{"compound": "TiPt3TeSe7", "space_group": "Cm", "system": "biaxial ε∥ = +1.6%, (001) plane", "method": "r2SCAN+D3(BJ)", "average volume per atom [A^3/atom]": 23.1}
{"compound": "C8H12N4", "space_group": "P-1", "method": "PET-OMAD-S+D3(BJ) (machine-learned potential)", "average volume per atom [A^3/atom]": 9.1, "experimental value": "volume 9.86 Å³/atom (183 K, diffraction)"}
{"compound": "CuYO3", "space_group": "Pm-3m", "method": "SevenNet-0 (machine-learned potential)", "average volume per atom [A^3/atom]": 10.8}
{"compound": "Cu4Mg4EuCa", "space_group": "P-1", "method": "HSE06", "average volume per atom [A^3/atom]": 22.5}